First-principles data

GGA-PBEsol gives scandium niobate in P-4m2, no. 115 a cell volume per atom of 10.4 Å^3/atom. HSE predicts that tetradymite-type Sb2SeTe2 ([11-20]–[0001] shear strain: +2.25%) (remark: doubtful: the step to a band edge, which was taken from another method's bands, may not hold here) has a calculated VBM–CBM gap of 0.00 eV. Experimentally, unstrained Sb2SeTe2 (R-3m) has a band gap of 0.34 eV (296 K, optical transmission). GGA-PBEsol gives Al5BN6 in P3m1, no. 156 (under 5 GPa pressure) a hole conductivity effective mass (directional harmonic mean) of 0.882 m₀. PW91 predicts that TaTi3Si4 in Pmmm, no. 47 has a density of states within about 0.2 eV of the Fermi energy of 0.577 states/eV per atom.